HSEsol gives calcium zinc oxysulfide (CaZnOS) (space group P6₃mc) a volume of 16.9 Å³ per atom. BLYP predicts that europium titanium oxide (EuTiO₃) (space group Pm3̄m) has a volume of 12.5 Å³ per atom. Experimentally, it has a volume of 11.91 Å³/atom (diffraction). MS2 predicts that Cr5 Ge3 (space group I4/mcm) has a volume of 13.1 Å³ per atom. PET-OMATPES (a learned potential that was trained on r²SCAN), at its own relaxed structure and not DFT's gives dicobalt silicide (Co₂Si) (space group Pnma) a volume of 10.4 Å³ per atom. As measured, Co2Si (Pnma) has a volume of 10.89 Å³/atom (diffraction). r²SCAN+D4 gives strontium digermanide (SrGe₂) (space group P3̄m1) a volume of 25.1 Å³ per atom. As measured, SrGe2 (P-3m1) has a volume of 25.11 Å³/atom (diffraction). HSEsol gives H1 I3 O9 Sr1 (space group P2₁/c) a volume of 14.4 Å³ per atom. DFT-HSE06 gives rock-salt silver monofluoride a volume of 15.6 Å³ per atom. In experiments on it, the volume is 14.89 Å³/atom (diffraction). PBE+D3 predicts that yttrium hypocarbide electride has a volume of 22.3 Å³ per atom. Experiment gives it a volume of 22.71 Å³/atom (diffraction). SCAN predicts that zinc(II) bromide (ZnBr₂) (space group I4₁/acd) has a volume of 30.4 Å³ per atom. Measurements on it find a volume of 29.42 Å³/atom (diffraction). DFT (LDA) gives tetragonal potassium tetrahydridoborate a volume of 10.7 Å³ per atom. Measurements on it find a volume of 12.01 Å³/atom (diffraction). LAK gives cubic Laves phase NbCr₂ a volume of 15.7 Å³ per atom. In the lab, it shows a volume of 14.13 Å³/atom (diffraction). DFT-r2SCAN predicts that CsCl-type caesium bromide (space group Pm3̄m) has a volume of 40.4 Å³ per atom. DFT-PBEsol predicts that K2Si2O5 (space group Cc) has a volume of 15.4 Å³ per atom. Experiment gives K2Si2O5 (Cc) a volume of 15.15 Å³/atom (150 K, diffraction). optB88-vdW gives hexagonal LaBr3 (space group P63/m) a volume of 31.1 Å³ per atom. In the lab, it shows a volume of 30.98 Å³/atom (diffraction). revPBE gives gadolinium monosilicide (GdSi) (space group Pnma) a volume of 22.7 Å³ per atom. When GdSi (Pnma) is measured, the volume is 22.12 Å³/atom (diffraction). SCAN predicts that Heusler Ru2MnGa (space group Fm-3m) has a volume of 13.0 Å³ per atom.